Simulation summary

When B2 RuTa is calculated with MACE-MPA-0 (machine-learned potential) (remark: without LO-TO splitting), the maximum zone-center phonon frequency (no LO-TO splitting) is 113 cm^-1.
In experiments on unstrained RuSi0.5Ge0.5 (alloy, P213), the band gap is 0.2 eV (electrical transport). We ran HSE06@PBE on Ru2GeSi (space group P21) (-0.75% uniaxial strain along [010]) (remark: doubtful: the k-points may have missed a band edge, or a crossing of bands) and found that its calculated minimum direct band gap is 0.334 eV.
We ran rVV10 on AgNO₂ (space group Imm2, no. 44) and found that its lowest Γ-point phonon frequency excluding acoustic modes (imaginary reported as negative) is 48.76 cm^-1.
Experiment gives Ba2YInTe5 (Cmc21) a volume of 35.49 Å³/atom (153 K, diffraction). When Ba₂YInTe₅ (space group Cmc2₁, no. 36) is calculated with PET-OMAD-S (machine-learned potential), the volume per atom is 35.1 Å³/atom.
We ran optB88-vdW on ordered In₀.₇₅Al₀.₂₅Sb (space group Cm, no. 8) (33% unlike-species pairs, Cm ordering) (remark: doubtful: it includes the strain energy of another functional's geometry) and found that its formation enthalpy is -0.12 eV per atom.
When ordered Mg₀.₅Zn₀.₅O (space group P6̄m2, no. 187) ((101̄0) biaxial strain, ε = -1.5%) is calculated with PBE+U, the hole effective mass (harmonic mean over directions) is 1.079 m0, the strain-induced change in total energy is 2.831 meV atom⁻¹ and the average in-plane stress (σ_xx + σ_yy)/2 (tensile > 0) is -2.566 GPa.
We ran DFT-PBEsol on Mg₅Co₉P₇ (space group P6̄, no. 174) and found that its formation enthalpy is -0.66 eV per atom.
When SnCd₃Se₂Te₂ (space group P4mm, no. 99) (+1.6% strain along the [110] axis, no transverse cell relaxation) is calculated with DFT-PBE, the calculated E_gap is 0.00 eV.